According to r2SCAN, buetschliite (K2CaC2O6) (-3% biaxial strain in the (0001) plane) has a length of lattice vector a of 5.234 angstrom, a c lattice constant of 18.66 angstrom, a crystal density of 2.682 g/cm3, an avg. NN distance rNN of 1.652 angstrom, a distance from potassium to the closest atom in its first coordination shell of 2.777 angstrom and a longest K–X distance (X = first-shell neighbor) of 2.871 angstrom. Experiment gives unstrained K2CaC2O6 (bütschliite, R-3m) a density of 2.61 g/cm³ (X-ray density). Experiment gives unstrained K2CaC2O6 (R-3m) a = 5.387, c = 18.16 Å (diffraction).